Computed values

formula, symmetry, system, functional, remark, result, measured
LiLuC2O6, R-3, "+2.4% uniaxial strain along [0001], other dimensions held", r2SCAN+D4, -, total (electronic + ionic) dielectric constant 11.0, -
Ga6PNSb4, C222, -, LDA, -, computed band gap 0.00 eV, -
Ga2Al3N3P2, R3m, P = 7.5 GPa, HSE06, -, density of states within about 0.2 eV of the Fermi energy 0.043 states/eV per atom, -
MgBiO3 (magnesium bismuth oxide), R-3, -, WC, -, mean atomic volume 13.5 Å3/atom, -
Hf4SiC2As, P-6m2, same cell size and shape as Ti4SiC2As, r²SCAN, -, resistivity ρ at 300 K 21.0 micro-ohm cm, -
Zn-Cd-Al compound Zn2CdAl2, I4/mmm, -, GGA-PBEsol, -, E_f 0.12 eV per atom, -
Sc-Pd-Ga compound ScPd2Ga, P4/mmm, -, r²SCAN, -, mean atomic volume 16.2 Å3/atom, ScPd2Ga (Fm-3m): volume 15.97 Å³/atom (diffraction)
Li2CaSe2, P-3m1, -, PET-OMat-S (machine-learned potential), -, single-crystal elastic constant C44 30.15 GPa; VRH Poisson's ratio 0.216; polycrystalline longitudinal sound velocity 4.874 km/s; shear sound speed (polycrystalline) 2.934 km/s; Debye temperature from elastic wave velocities 347.9 K, -
ordered Hf0.5Ti0.5PtW, Imm2, -, HSE06, -, computed band gap 0.00 eV, -
Hf-Zr-Pt-Zn compound HfZr2Pt3Zn3, Amm2, -, r2SCAN+rVV10, doubtful: it includes the strain energy of another functional's geometry, E_f -0.90 eV per atom, -
W2CuRh, Pmm2, -, GGA-PBEsol, -, computed band gap 0.00 eV, -
Hf-Mn-Ga compound Hf2Mn3Ga, R-3m, -, HSE06, -, density of states within about 0.2 eV of the Fermi energy 0.460 states/eV per atom; polycrystalline shear modulus in the Voigt-Reuss-Hill approximation 76.11 GPa; Young's modulus (Voigt–Reuss–Hill average) 200.0 GPa; single-crystal elastic constant C11 322.3 GPa; single-crystal elastic constant C12 173.6 GPa; single-crystal elastic constant C13 100.5 GPa, -
Mo-Pt-Cu compound MoPt2Cu, Pmmm, -, HSE06, -, density of states within about 0.2 eV of the Fermi energy 0.517 states/eV per atom; average Fermi velocity 6.224 10⁵ m/s, -
Ca2AlSn3Ge4, Cm, -, PET-MAD-S 1.6 (machine-learned potential), doubtful: it relaxed to a cell whose proportions differ from the given one's by over 8%, polycrystalline shear modulus in the Voigt-Reuss-Hill approximation 11.31 GPa; Young's modulus (Voigt–Reuss–Hill average) 31.31 GPa; highest Γ-point phonon frequency of the simulation cell 262.9 cm⁻¹; CaAl2Ge2–CaSn2Ge2 mixing energy (P-3m1 endmembers as reference) 40.57 meV per atom; VRH Poisson's ratio 0.384; polycrystalline longitudinal sound velocity 3.485 km/s, -
Zr-Pd-Ag compound ZrPdAg2, I4/mmm, -, r²SCAN, -, E_f -0.25 eV per atom, -
ordered Mg0.2Zn0.8S0.6Se0.4, R3m, -, GGA-PBEsol, -, E_f -0.84 eV per atom, -
Pb3Zn2S5 (lead zinc sulfide), R3m, -, rVV10, -, me* 0.23 mₑ, -
ordered In0.25Ga0.5Al0.25As, Pmm2, -, HSE06, without LO-TO splitting, highest Γ-point phonon frequency 375 cm⁻¹, -
KAgNaIrH6, F-43m, -, WC, -, computed band gap 2.98 eV, -
B2 rhodium aluminide, -, -, HSE06, -, mean atomic volume 13.1 Å3/atom, -
LaRh2B2O, I4/mmm, "+1.5% shear, axes [110] and [001]", PET-MAD-S 1.6 (machine-learned potential), -, wavenumber of the lowest-lying optical phonon at the Brillouin zone centre (negative if imaginary) 99.90 cm⁻¹, -
Ba3GeSe5, I4/mcm, -, GGA-PBEsol, -, mean atomic volume 29.5 Å3/atom, -
Co-Al compound CoAl7, Fm-3m, -, SOGGA, -, mean atomic volume 14.7 Å3/atom, -
barium cuprate (BaCuO2), Cmcm, -, GGA-PBEsol, -, E_f -1.72 eV per atom, -
LuAgSSe, R-3m, -, HSE06, -, E_f -1.37 eV per atom, -
Ti3O (titanium oxide), R-3c, -, MACE-MPA-0 (machine-learned potential), -, E_f -1.45 eV per atom, -
BeZnTe2 (beryllium zinc telluride), R3m, +1.5% (0001) biaxial strain, GGA-PBEsol, without LO-TO splitting, highest Γ-point phonon frequency 464 cm⁻¹, -
Mg2Zn3S4Se, Imm2, -, GGA-PBEsol, -, total (electronic + ionic) dielectric constant 8.3, -
ZrNiAuAl, P-6m2, -, SevenNet-0 (machine-learned potential), -, bulk modulus B 146 GPa, -
ordered Hf0.5Ti0.5GeO4, I-4, P = 8 GPa, TPSSh, -, computed band gap 3.81 eV, -
infinite-layer LaNiO2, -, -, HSE06, doubtful; without LO-TO splitting, highest Γ-point phonon frequency 555 cm⁻¹, -
Ti6C (titanium carbide), P-31m, -, GGA-PBEsol, -, mean atomic volume 15.3 Å3/atom, -